First-principles data

Compound; Space group; Case; lab value; Method; Remark; Result
Hf4SnS3Se7; P3m1; -; -; HSE06+D3; -; "a 3.711 angstrom; lattice parameter c 31.30 angstrom; density 6.588 g/cc; mean NN distance 2.617 angstrom; smallest first-neighbour distance of sulfur 2.541 angstrom; longest S bond length in the first coordination shell 2.579 angstrom"
Nb2SSeTe2; P3m1; P3m1 site ordering, fraction of unlike pairs = 10%; -; optB88-vdW; doubtful: it includes the strain energy of another functional's geometry; E_form -0.8 eV atom⁻¹
TaPd7; I4/mmm; -; -; PBEsol; -; mean atomic volume 15 Å³ per atom
NbPt; Pmma; -; -; mBEEF; -; "electronic density of states near the Fermi level (within about 0.2 eV) 0.841 states/eV per atom; avg. Fermi velocity vF 4.096 10⁵ m/s"
NbVI6; P-31m; -; -; LDA; -; net magnetic moment μ 0.4 μB/atom
Co3Mo2Al; P4/mmm; lattice parameters set to Ti3Mo2Al values; -; r2SCAN; -; "elastic modulus C13 37.28 GPa; elastic modulus C33 118.2 GPa; elastic modulus C44 61.75 GPa; largest on-site spin moment 1.941 μB; Poisson's ratio (Hill) 0.166; aggregate compressional wave velocity VP 4.282 km s⁻¹"
LaZr2Ir2; I4/mmm; -; -; vdW-DF; -; calculated energy band gap 0.0 eV
D019 Fe3Ge; P63/mmc; spins up-down-up-down; Fe3Ge (hexagonal kagome, Mn3Sn type, P63/mmc): ordered moment = 2 μB (for Fe); PBEsol; -; largest on-site spin moment 1.775 μB
HfZrB4; P6/mmm; -3% biaxial strain in the (10-10) plane; -; OFR2; -; "electronic density of states near the Fermi level (within about 0.2 eV) 0.099 states/eV per atom; strain energy per atom 37.49 meV/atom; mean in-plane normal stress in the tension-positive convention -20.69 GPa"
CsHg; Pm-3m; -; -; r2SCAN+rVV10+SOC; -; E_form -0.2 eV atom⁻¹
CoNiFeCu; Pmm2; +3% biaxial strain in the (001) plane; -; PBEsol; -; "a 2.533 angstrom; lattice parameter b 8.286 angstrom; lattice parameter c 4.273 angstrom; density 8.778 g/cc; mean NN distance 2.481 angstrom; smallest first-neighbour distance of copper 2.480 angstrom"
MnAu6Cd; C2/m; -; -; MACE-MPA-0 (machine-learned potential); -; "VRH shear modulus G 25.60 GPa; Young's modulus E in the Hill approximation 71.58 GPa; Poisson's ratio (Hill) 0.398; aggregate compressional wave velocity VP 3.116 km s⁻¹; transverse elastic wave velocity in the polycrystal 1.284 km s⁻¹; Debye temperature from elastic wave velocities 165.0 K"
Hf4Mo3; R-3m; -; -; r2SCAN+SOC; -; electronic density of states near the Fermi level (within about 0.2 eV) 1.153 states/eV per atom
Pd5Sn; C2/m; -; -; PBEsol; -; calculated energy band gap 0.0 eV
Zr3NbIn2C2; P3m1; -; -; PBEsol+DMFT; -; "largest long-lived d-shell local moment in the paramagnetic state 0.098 μB; highest instantaneous on-site magnetic moment of the d electrons 1.707 μB; quasiparticle mass enhancement 1.045"
CoFe4Ni3; C2; -; -; r2SCAN; -; E_form 0.0 eV atom⁻¹
Sn5Pb4Si3; P3m1; on the lattice of Sn5Ge4Si3; -; HSE06; -; calculated energy band gap 0.0 eV
tetragonal YOF; P4/nmm; on the lattice of PuOF; -; PBEsol; -; "mean NN distance 2.371 angstrom; mean Y-site bond distance (CN = 8) 2.419 angstrom"
Cs2KSnOF5; I4mm; under uniaxial strain of -1.6% in the [110] direction; -; HSE12; -; calculated energy band gap 5.2 eV
Sc2InGaO6; R3; under uniaxial strain of +1.5% in the [11-20] direction, other dimensions fixed; -; PBEsol; doubtful; directionally averaged hole effective mass (harmonic mean) 1.932 mₑ
ScNbP2; P4/mmm; -; -; PET-OMAD-S (machine-learned potential); -; mean atomic volume 17 Å³ per atom
Ag6Si2O7; P2/c; +3% uniaxial strain along [010], other dimensions held; -; PET-MAD-S 1.6 (machine-learned potential); -; "strain energy per atom 3.128 meV/atom; σ_uniaxial (tensile > 0) 2.326 GPa"
Rb2MgHgF6; Fm-3m; -; -; QSGW; -; calculated Eg (direct) 8.341 eV
AlB2-type NbB2; -; +3.6% (10-10) biaxial strain; -; WC; -; "electronic density of states near the Fermi level (within about 0.2 eV) 0.383 states/eV per atom; avg. Fermi velocity vF 7.554 10⁵ m/s; strain energy per atom 44.03 meV/atom; mean in-plane normal stress in the tension-positive convention 20.16 GPa"
LiAu5; P2/m; -; -; PBEsol; doubtful; a 3.938 angstrom
Fr2KAlCl6; Fm-3m; -; -; HSE06+BSE; -; "binding energy Eb of the lowest-energy direct exciton 0.988 eV; optical reflectance for 589 nm light 7.957 %; index of refraction n for 589 nm light 1.786"
B2NP; Pmma; -; -; PET-MAD-S 1.6+D3(BJ) (machine-learned potential); without LO-TO splitting; highest-frequency Γ mode without LO–TO splitting 1258 cm⁻¹
C6H4S4; P2_1/c; at 1.5 GPa; -; r2SCAN+D3(BJ); -; "a 13.31 angstrom; lattice parameter b 3.739 angstrom; lattice parameter c 17.54 angstrom; density 1.954 g/cc; mean NN distance 1.305 angstrom; smallest first-neighbour distance of carbon 1.079 angstrom"
CrRuIrGa; R3m; -; -; HSE06; doubtful: it includes the strain energy of another functional's geometry; E_form -0.5 eV atom⁻¹
C16H8N2; P-1; at 2 GPa; -; r2SCAN+D3(BJ); -; wavenumber of the lowest-lying optical phonon at the Brillouin zone centre (negative if imaginary) 76.42 cm⁻¹
MoCo3Si5; I-4m2; -; -; AM05; -; E_form -0.5 eV atom⁻¹
δ-WN; -; -; bulk modulus = 383 GPa; PBEsol; -; incompressibility 408 GPa